tetragonal Hf$_{3}$Te$_{2}$(001)/cubic HfC(100) interface by r2SCAN+rVV10 -> W$_{sep}$ 0.540 J/m2, closest atomic contact across the interface 3.40 Å, contact potential difference 0.0601 eV
Fm-3m TiN(100) on Pnnm CuSe2(101) by r2SCAN+rVV10 -> W$_{sep}$ 1.22 J/m2, closest atomic contact across the interface 2.67 Å, contact potential difference -2.30 eV
Ta$_{2}$Se/single-layer GeS by r2SCAN+rVV10 -> W$_{ad}$ (unrelaxed) 0.344 J/m2, out-of-plane spacing between the 2D layer and the electrode 3.17 Å, WF of the contact 3.81 eV, vacuum level with the sheet relative to that without it 0.177 eV
P63/m Nb3Te4(10-10) on Fm-3m Ag(100) by r2SCAN+rVV10 -> W$_{sep}$ 1.22 J/m2, closest atomic contact across the interface 2.74 Å, contact potential difference -0.772 eV
Im-3m Li(100) on P42/n Hf3Ge(100) by r2SCAN+rVV10 -> W$_{sep}$ 1.88 J/m2, closest atomic contact across the interface 2.53 Å, contact potential difference -0.951 eV
δ′-dititanium nitride by r2SCAN -> formation energy from the elements -1.44 eV per atom [experiment: Ti2N (P42/mnm): formation enthalpy = -397.4 kJ/mol, or -1.373 eV/atom (handbook value quoted as experimental)]
Heusler Co$_{2}$FeSi(100)/tetragonal W$_{2}$B(001) interface by r2SCAN+rVV10 -> W$_{sep}$ 6.26 J/m2, closest atomic contact across the interface 2.45 Å, contact potential difference -0.884 eV
SrZrO3/SrSnO3 on SrSnO3(001) by a dielectric-dependent hybrid+SOC -> valence band offset of the first layer with respect to the second layer 0.114 eV, theoretical band gap E$_{g}$ of the first layer 5.89 eV, theoretical band gap E$_{g}$ of the second layer 4.28 eV
PtZr on amorphous SiO2 by r2SCAN (remark: a learned potential made the glass) -> EWF 3.66 eV, work function of the separated electrode 3.44 eV, W$_{sep}$ (unrelaxed) 1.83 J/m2
Os on AlGaAs2(110) by r2SCAN -> interfacial energy per unit area (γ$_{int}$) 1.96 J/m2
InSb/Hg$_{x}$Cd$_{1-x}$Te (x = 0.5), pseudomorphic on InSb(110) by HSE06+SOC (remark: this method failed a lab check: barrier for electrons) -> conduction band offset of the second layer with respect to the first layer -0.0181 eV
tetragonal TiAl(001) on an orthorhombic ThS$_{2}$(100) substrate by r2SCAN+rVV10 with HSE06 band edges (remark: this method failed a lab check: a barrier's change between two metals on one substrate) -> n-type Schottky barrier -0.147 eV, p-type Schottky barrier 1.80 eV
tetragonal Zr$_{9}$S$_{2}$(101)/hexagonal Mg(0001) interface by r2SCAN+rVV10 -> W$_{sep}$ 1.75 J/m2, closest atomic contact across the interface 2.55 Å, contact potential difference -0.364 eV
α-Pt$_{2}$Si(101)/rhombohedral Ti$_{5}$Al$_{2}$C$_{3}$(0001) interface by r2SCAN+rVV10 -> W$_{sep}$ 4.32 J/m2, closest atomic contact across the interface 2.46 Å, contact potential difference 0.229 eV
orthorhombic BaZnOS(001)/ε-GaSe(0001) interface by r2SCAN+rVV10 -> W$_{sep}$ 0.243 J/m2, closest atomic contact across the interface 3.41 Å, interfacial dipole 0.00893 eV
K on Cd2SeTe(001) by r2SCAN with HSE06 band edges (remark: this method failed a lab check: a barrier's change between two contacts on one III–V crystal; this method failed a lab check: a barrier's change between two nitrides or other such compounds on Si or Ge) -> n-type Schottky barrier -0.419 eV, p-type Schottky barrier 1.52 eV